DFT results

formula & symmetry & system & method & result & experiment \\
\hline
NbRuPtCu & P4mm & cell parameters taken from NbRuPtAl & DFT-PBEsol & calculated band-gap energy 0.00 eV & - \\
α-GaF₃ & - & - & PET-OMAD-S (machine-learned potential) & incompressibility 37 GPa & bulk modulus 28 GPa (powder, angle-dispersive X-ray diffraction up to 10 GPa) \\